Simulation summary

## trigonal ordered Cd<sub>0.25</sub>Zn<sub>0.75</sub>S in P3m1, No. 156, (0001) biaxial strain, ε = -1%
GGA-PBE results
calculated lowest direct band-gap energy E<sub>dir</sub>: 1.622 eV
observed: Cd0.25Zn0.75S (alloy, P63mc): band gap = 3.2 eV (film, optical absorption)

## monoclinic ordered Sn<sub>0.5</sub>Ge<sub>0.5</sub>O<sub>2</sub> in P2<sub>1</sub>/c, No. 14, (001) biaxial strain, ε = +0.8%
HSE06@PBE results
calculated lowest direct band-gap energy E<sub>dir</sub>: 2.374 eV

## monoclinic CdHgZn<sub>2</sub>S<sub>4</sub> in Cm, No. 8
r²SCAN results
m<sub>e</sub>*: 0.15 m₀

## tetragonal Cs<sub>3</sub>PtF<sub>5</sub> in P4/mbm, No. 127
HSE06@PBE results
calculated lowest direct band-gap energy E<sub>dir</sub>: 4.926 eV

## tetragonal Fe<sub>2</sub>CoZn in P4/mmm, No. 123
GGA-PBE results
net magnetic moment μ: 1.66 Bohr magnetons per atom

## CdHgBr4 in P-4m2, -0.75% biaxial strain in the (001) plane
PBE+D3(BJ) results
volume per atom: 33.0 Å³ per atom

## VSe2, sheet, +1% uniaxial strain along a shortest lattice vector
r²SCAN results
remark: not the ground state
calculated band gap E<sub>g</sub>: 0.00 eV

## monoclinic YGaAl<sub>4</sub>N<sub>6</sub> in Cm, No. 8, (001) biaxial strain, ε = -0.5%
PET-OMat-S (machine-learned potential) results
volume per atom: 11.9 Å³ per atom

## Ni2Cu3Co3 in P-6m2
EAM (force field) results
volume per atom: 12.6 Å³ per atom

## Cd3CS in Pmmm
LDA results
calculated band gap E<sub>g</sub>: 0.00 eV

## monoclinic ZnCdIn<sub>4</sub>Se<sub>8</sub> in C2, No. 5, uniaxially strained by -1% along [001]
r²SCAN results
a-axis lattice constant: 8.239 Å
cell length b: 11.75 Å
c-axis lattice parameter: 8.173 Å
density ρ: 5.325 g/cc
⟨d<sub>NN</sub>⟩: 2.561 Å
smallest first-neighbour distance of selenium: 2.482 Å

## TiSnSe<sub>4</sub>, freestanding sheet, in-plane ε<sub>xx</sub> = ε<sub>yy</sub> = +1.5%
GGA-PBE results
vacuum work function: 5.71 eV

## tetragonal Mn<sub>2</sub>Co<sub>3</sub>Ni<sub>3</sub> in P-4m2, No. 115
PET-OMat-S (machine-learned potential) results
shear modulus (VRH average): 82.58 GPa
Young's modulus (Voigt–Reuss–Hill average): 204.7 GPa
elastic stiffness constant C<sub>11</sub>: 179.9 GPa
elastic stiffness constant C<sub>12</sub>: 84.22 GPa
elastic stiffness constant C<sub>13</sub>: 114.2 GPa
elastic stiffness constant C<sub>33</sub>: 208.2 GPa

## monoclinic ZrTi<sub>2</sub>CrC<sub>4</sub> in C2/m, No. 12, (001) biaxial strain, ε = -1%
GGA-PBEsol results
net magnetic moment μ: 0.13 Bohr magnetons per atom

## hexagonal sodium antimonide, (0001) biaxial strain, ε = -1.5%
HSE results
calculated lowest direct band-gap energy E<sub>dir</sub>: 1.096 eV
observed: Na3Sb (hexagonal, Na3As type, P63/mmc): band gap = 1.1 eV (n-type)

## AgPd2AuIn2 in P3m1, -0.8% biaxial strain in the (11-20) plane
GGA-PBEsol results
volume per atom: 16.9 Å³ per atom